CdHg5Se6 [Pm] by PET-OMat-S (machine-learned potential) => volume 30.7 Å³ per atom
RuCaSrO$_4$ [I4mm] by MACE-MPA-0 (machine-learned potential) => volume 13.4 Å³ per atom
Hf2SnSiO8 [I-4m2], -3% biaxial strain in the (110) plane by r2SCAN => calculated smallest direct gap 4.464 eV
PtPdSe$_2$ [C2/m] by PBE+D3(BJ) => mean distance from the Se site to its 3 nearest neighbours 2.445 Å
ordered ZnSn$_{0.5}$Ge$_{0.5}$O$_3$ [R3] by PBEsol => mean electron effective mass 0.19 electron masses
ordered GeS$_{0.5}$Se$_{0.5}$ [R$\bar{3}$m] by PET-OMat-S (machine-learned potential) => bulk modulus 58 GPa
SnZrSr$_2$O$_6$ [I4/m] by SevenNet-l3i5 (machine-learned potential) (remark: without LO-TO splitting) => highest zone-center phonon frequency 766 cm⁻¹
mercury(II) sulfide [F$\bar{4}$3m], in the unit cell of HgSe by Stillinger-Weber (force field) (remark: without LO-TO splitting) => highest zone-center phonon frequency 311 cm⁻¹ [measured: HgS (F-43m): highest zone-centre phonon 177 cm⁻¹ (film, optical spectra)]
Cu$_2$AgPd [P4/mmm] by PET-OMAD-S (machine-learned potential) => elastic constant C44 83.16 GPa, Poisson's ratio (Hill average) 0.353, longitudinal speed of sound in a polycrystal 4.514 km/s, transverse speed of sound in a polycrystal 2.150 km/s, elastic Debye temperature 302.5 K
In2TeSe [P4/mmm] by r2SCAN (remark: doubtful: the k-mesh, or the interpolation on it, may be too coarse) => density of states within about 0.2 eV of the Fermi level 0.476 states/eV per atom, mean Fermi velocity 6.843 10⁵ m/s
4H-SiC [P63mc], at 15 GPa by PBE => volume 9.9 Å³ per atom [measured: SiC (24-layer polytype, R3m) at ambient pressure: volume 10.37 Å³/atom (diffraction)]
Al$_3$PAs$_2$ [Imm2], -1.5% [010] uniaxial strain, lateral dimensions fixed by HSE06@PBE => calculated band gap 2.02 eV
NiSr$_2$TeO$_6$ [I4/m] by PBEsol (remark: not the ground state) => volume 12.2 Å³ per atom [measured: NiSr2TeO6 (C2/m): volume 12.33 Å³/atom (diffraction)]
ordered Sn$_{0.25}$Si$_{0.25}$Ge$_{0.5}$ [P$\bar{4}$m2], +2.4% [001] uniaxial strain by PBE (remark: without LO-TO splitting) => highest zone-center phonon frequency 351 cm⁻¹
ordered CdS$_{0.6}$Se$_{0.4}$ [Cm] by RPBE+D3 => hole mass (harmonic mean over directions) 0.262 m_e
cubic LaAlO3 [Pm-3m], +1% biaxial strain in the (111) plane by r2SCAN => mean electron effective mass 0.57 electron masses
MoWN$_3$F$_3$ [Cm], (100) plane strained biaxially by +1.2% by PBEsol => volume 15.7 Å³ per atom
Al$_3$NP$_2$ [C222], -2% [100] uniaxial strain by PBEsol => energy relative to the unstrained cell 2.215 meV/atom, uniaxial stress, positive in tension -2.073 GPa
Cu2CdPbS4 [P4mm] by rev-vdW-DF2 => formation energy -0.16 eV per atom
AcH2 [Fm-3m] by r2SCAN (remark: without LO-TO splitting) => highest zone-center phonon frequency 941 cm⁻¹
BAl$_2$AsSb$_2$ [P3m1] by MS2 => mean electron effective mass 0.17 electron masses
ordered AlP$_{0.4}$As$_{0.4}$Sb$_{0.2}$ [R3m] by MACE-MPA-0+D3(BJ) (machine-learned potential) => lowest optical phonon at the zone centre (negative if imaginary) 47.52 cm⁻¹
SnBi2Se2Te2, sheet by r2SCAN => calculated band gap 0.34 eV
MgV2F8 [I4/mmm] by PBE+U => net magnetic moment 0.36 μB per atom
Zn2Cd4SeTe5 [Pmm2], +2.4% biaxial strain in the (010) plane by Stillinger-Weber (force field) => energy relative to the unstrained cell 9.400 meV/atom, mean in-plane stress, positive in tension 1.983 GPa
ordered Hf$_{0.5}$Zr$_{0.5}$CO$_4$ [I$\bar{4}$m2], at 6 GPa by PBEsol => lattice constant a 6.315 Å, lattice constant c 5.419 Å, density 6.481 g/cm³, mean distance to the nearest neighbour 1.513 Å, shortest distance from O to its first shell of neighbours 1.390 Å, longest distance from O to its first shell of neighbours 1.391 Å
Sn$_2$ThO$_6$ [P$\bar{3}$1m] by PBEsol => elastic Debye temperature 409.4 K
ordered In$_{0.75}$Al$_{0.25}$P [Cm] by r2SCAN => hole mass (harmonic mean over directions) 0.245 m_e
cubic barium yttrium tantalate, -1% [110] uniaxial strain by PBE => volume 15.3 Å³ per atom
SnInAg$_2$ [P4/mmm], (001) plane strained biaxially by +3% by PBEsol => strain normal to the (001) plane -3.891 %
ReWSe$_3$Te [P3m1] by rev-vdW-DF2 => volume 21.9 Å³ per atom
InGa7PAs7 [Cm], +3% biaxial strain in the (001) plane, other dimensions held by MACE-MPA-0+D3(BJ) (machine-learned potential) => energy relative to the unstrained cell 20.02 meV/atom, mean in-plane stress, positive in tension 4.205 GPa